According to MACE-MPA-0 (machine-learned potential), NiZr3O in Cmcm (+1% biaxial strain in the (001) plane) has a cell volume per atom of 16.7 Å3/atom.

At the MS-B86bl level, SnPd3 in Pmmn (on the lattice of Ag3Sn) shows an average DOS within approximately ±0.2 eV of the Fermi level of 0.448 states/eV per atom.

At the GGA-PBEsol level, dinickel silicide in P4/nmm (remark: doubtful: the average over energy may be far from the value at the Fermi level itself, and can even change the other way) shows an average DOS within approximately ±0.2 eV of the Fermi level of 0.226 states/eV per atom.

At the DD-PBE0 level, NbTaO2I6 in Cm shows a theoretical band-gap energy of 1.58 eV.

At the PET-OMAD-S (machine-learned potential) level, ordered MgS0.25Te0.75 in R3m (remark: without LO-TO splitting) shows a top zone-centre optical mode of 353 cm⁻¹.

At the GGA-PBEsol level, ZrLaC in Pmmn (remark: without LO-TO splitting) shows a top zone-centre optical mode of 513 cm⁻¹.

At the r²SCAN level, Co4AlTi in F-43m (remark: doubtful) shows a mass per unit volume of 7.032 g/cc, an average nearest-neighbor distance ⟨dNN⟩ of 2.482 angstrom, a cell parameter a of 6.644 angstrom and a ⟨dNN⟩ (Al site, 16-fold coordination) of 2.786 angstrom.

According to revPBE0+SOC, CdThNAs in R-3m (+1.5% uniaxial strain along [11-20], other dimensions held) has a theoretical band-gap energy of 1.61 eV.

According to HSE, GaLaSe2 in P2_1 has a cell volume per atom of 25.0 Å3/atom.

According to PBEsol+SOC, Cd2RuHf3 in P4/mmm has a theoretical band-gap energy of 0.00 eV.

At the LDA level, RhCu2Al4 in Cmmm shows an average DOS within approximately ±0.2 eV of the Fermi level of 0.244 states/eV per atom, a GH of 87.78 GPa, a Young's modulus (Voigt–Reuss–Hill average) of 219.6 GPa, a VRH Poisson's ratio of 0.251, a polycrystalline longitudinal elastic wave velocity vl of 6.755 km s⁻¹ and an isotropic aggregate VS of 3.897 km s⁻¹.

At the GGA-PBEsol level, Zn2CdMgSe4 in I-42m shows a hole eff. mass (directional harmonic avg.) of 0.281 m₀, a GH of 20.35 GPa, a Young's modulus (Voigt–Reuss–Hill average) of 54.52 GPa, a single-crystal elastic constant C11 of 71.30 GPa and a single-crystal elastic constant C12 of 47.91 GPa.

According to GGA-PBEsol, ordered W0.5Mo0.5Ru3 in P-6m2 has a room-temperature resistivity of 21.3 μΩ cm.

At the PET-OMAD-S (machine-learned potential) level, NbS in P-6m2 shows an incompressibility of 171 GPa.

According to SevenNet-0 (machine-learned potential), MgKN3O6 in R3 has a single-crystal elastic constant C44 of 15.05 GPa, a VRH Poisson's ratio of 0.309, a polycrystalline longitudinal elastic wave velocity vl of 3.901 km s⁻¹, an isotropic aggregate VS of 2.051 km s⁻¹ and a θD from the mean sound velocity of 288.7 K.

According to GGA-PBEsol, Ag2Ba2AsSb in P-6m2 has a formation enthalpy of -0.79 eV atom⁻¹.

At the HSE level, GaSr2O4 in I4/mmm shows an incompressibility of 116 GPa.

At the LDA+U level, BaSr5Ni2O8 in C2 shows a magnetization M of 0.25 μ_B/atom.

According to optPBE-vdW, VAlGe in P4/nmm has a theoretical band-gap energy of 0.00 eV.

At the GGA-PBEsol level, Mg6SSe2Te3 in Pm shows an orientationally averaged electronic relative permittivity εr,∞ of 5.232 and an isotropically averaged refractive index n(λ → ∞) of 2.287.

According to PET-OMAD-S (machine-learned potential), Ca4Na4As3P in P-43m has a cell volume per atom of 26.7 Å3/atom.

At the r²SCAN level, AlGaZn2Sc in Imm2 shows a lowest zone-center optical phonon frequency (negative if imaginary) of 99.31 cm⁻¹.

According to r²SCAN+D3(BJ), VS2 in P63mc (remark: doubtful) has a formation enthalpy of -1.10 eV atom⁻¹.

At the HSE level, Au2IrCoSr8 in I4/mmm (remark: doubtful: the run may have ended in a false, metastable or unconverged electronic or spin state) shows a formation enthalpy of -0.19 eV atom⁻¹.

According to r²SCAN, Cd4HgSSe4 in R3m (remark: without LO-TO splitting) has a top zone-centre optical mode of 274 cm⁻¹.

At the SevenNet-l3i5 (machine-learned potential) level, NiPtCo2Cu2 in P4/mmm (+0.5% biaxial strain in the (001) plane) (remark: without LO-TO splitting) shows a top zone-centre optical mode of 305 cm⁻¹.

At the r²SCAN+rVV10 level, HgCd2Mg3S6 in P3m1 shows a cell volume per atom of 23.9 Å3/atom.

According to Stillinger-Weber (force field), Zn3HgSe3Te in P3m1 has an incompressibility of 67 GPa.

According to r²SCAN, Ru2Ni in P-3m1 (+2.4% biaxial strain in the (0001) plane, other dimensions held) has a theoretical band-gap energy of 0.00 eV.

At the PET-MAD-S 1.6 (machine-learned potential) level, sodium lutetium sulfide in R-3m (+3% biaxial strain in the (0001) plane) shows a cell volume per atom of 22.4 Å3/atom. In experiments on unstrained NaLuS2 (R-3m), the volume is 21.49 Å³/atom (293 K, diffraction).

At the SevenNet-l3i5 (machine-learned potential) level, BiMg2AsO6 in Cmcm shows a formation enthalpy of -1.89 eV atom⁻¹.

At the rVV10 level, Bi6S2Se2Te5 in C2/m shows an incompressibility of 32 GPa.